[HSE06@PBE] Sr2InTaO6 [Fm-3m, cubic]: calculated minimum direct energy gap = 5.953 eV; vs lab value: Sr2InTaO6 (P21/c): band gap = 3.84 eV (powder, diffuse reflectance)
[r²SCAN0] ScInGa2O6 [P3m1, trigonal], +1% biaxial strain in the (0001) plane, other dimensions held: calculated minimum direct energy gap = 4.581 eV
[hybrid DFT (HSE06)] rubidium fluoride [Fm-3m, cubic], +2% uniaxial strain along [110], other dimensions held: calculated minimum direct energy gap = 8.165 eV; vs lab value: unstrained RbF (NaCl structure, Fm-3m): band gap = 10.3 eV
[GW (G₀W₀@PBEsol)] MgZn2S2Se [P3m1], +3% biaxial strain in the (0001) plane: calculated minimum direct energy gap = 2.443 eV
[HSE06@PBE] LuAgSSe [I41md, tetragonal]: calculated minimum direct energy gap = 2.691 eV
[DFT (PBE)] Na4SiGeO6 [Cm], at 9 GPa: calculated minimum direct energy gap = 4.091 eV
[DFT-LDA] LaLuTa2O8 [C2, monoclinic], -3.6% biaxial strain in the (100) plane: calculated minimum direct energy gap = 3.815 eV
[SCAN] ScYAl2N4 [P4/mmm, tetragonal]: calculated minimum direct energy gap = 0.840 eV
[vdW-DF-cx] ZrTi2S6, 2D sheet: calculated minimum direct energy gap = 0.360 eV
[HSE06@PBE] Ga2AlPAs2 [I-4m2, tetragonal], +2% biaxial strain in the (001) plane: calculated minimum direct energy gap = 1.506 eV
[DFT (PBEsol)] InGaAlP3 [Cm], +0.75% biaxial strain in the (100) plane: calculated minimum direct energy gap = 1.340 eV
[DFT-LDA] β-tellurium trioxide, -4.5% biaxial strain in the (0001) plane, other dimensions held: calculated minimum direct energy gap = 1.333 eV
[HSE03] PbCdSe2 [P3m1, trigonal]: calculated minimum direct energy gap = 2.112 eV
[LDA (VWN)] Ga4AlP5 [R3m]: calculated minimum direct energy gap = 1.448 eV
[hybrid DFT (HSE06)] indium phosphide, +1% biaxial strain in the (001) plane, other dimensions held: calculated minimum direct energy gap = 0.889 eV; vs lab value: unstrained InP (F-43m): band gap = 1.42 eV (Varshni fit to 0 K)
[DFT-LDA] Hf3S4Se2 [P-3m1, trigonal], +1.5% shear strain between [0001] and [1-100] (remark: doubtful: the gap is so narrow that the bands may be crossed or inverted): calculated minimum direct energy gap = 0.910 eV
[HSE06@PBE] zinc-blende ZnO, +0.8% uniaxial strain along [111]: calculated minimum direct energy gap = 2.339 eV; vs lab value: unstrained ZnO (zinc blende, F-43m): band gap = 3.27 eV
[rev-vdW-DF2] Ge2Sc2Te5 [P-3m1, trigonal], +0.75% uniaxial strain along [0001]: calculated minimum direct energy gap = 0.811 eV
[DFT (PBE)] Sc2YAl3O9 [Cmmm, orthorhombic], at 2 GPa: calculated minimum direct energy gap = 2.012 eV
[DFT (PBEsol)] ordered Sn0.5Ge0.5O2 [P-421m, tetragonal]: calculated minimum direct energy gap = 0.596 eV
[DFT (PBE)] InScO3 [R32, rhombohedral], on the lattice of InGaO3: calculated minimum direct energy gap = 3.538 eV
[HSE06@PBE] CdZn3S4 [P3m1], +1.2% uniaxial strain along [1-100]: calculated minimum direct energy gap = 2.658 eV; vs lab value: Cd0.25Zn0.75S (alloy, P63mc): band gap = 3.2 eV (film, optical absorption)
[HSE06@PBE] Pb4Sn3Te7 [C2/m, monoclinic]: calculated minimum direct energy gap = 0.652 eV
[DFT (PBEsol)] Li3Cu5O4 [C2, monoclinic]: calculated minimum direct energy gap = 1.434 eV
[DFT (PBE)] Pb4Zn2SeTe5 [Pm, monoclinic], +1% uniaxial strain along [100], other dimensions held: calculated minimum direct energy gap = 0.963 eV
[DFT (PBEsol)] cadmium bromide, 2D sheet, +1.5% biaxial strain in its plane: calculated minimum direct energy gap = 3.301 eV
[hybrid DFT (HSE06)] anatase hafnia: calculated minimum direct energy gap = 6.391 eV; vs lab value: HfO2 (monoclinic, P21/c): smallest direct gap = 5.61 eV (powder, 300 K, diffuse reflectance)
[HSEsol] Ga2InN3 [P-3m1, trigonal]: calculated minimum direct energy gap = 2.520 eV
[GW (G₀W₀@PBE)] lutetium scandate [P3m1, trigonal] (remark: doubtful): calculated minimum direct energy gap = 4.516 eV
[hybrid DFT (HSE06)] BaCaRe2H18 [P-3m1, trigonal], +3.6% uniaxial strain along [0001], other dimensions held: calculated minimum direct energy gap = 4.740 eV
[WC] K2TaNbO6 [Fm-3m, cubic]: calculated minimum direct energy gap = 1.745 eV
[HSEsol] SnSe, sheet, +1.5% biaxial strain in its plane: calculated minimum direct energy gap = 1.462 eV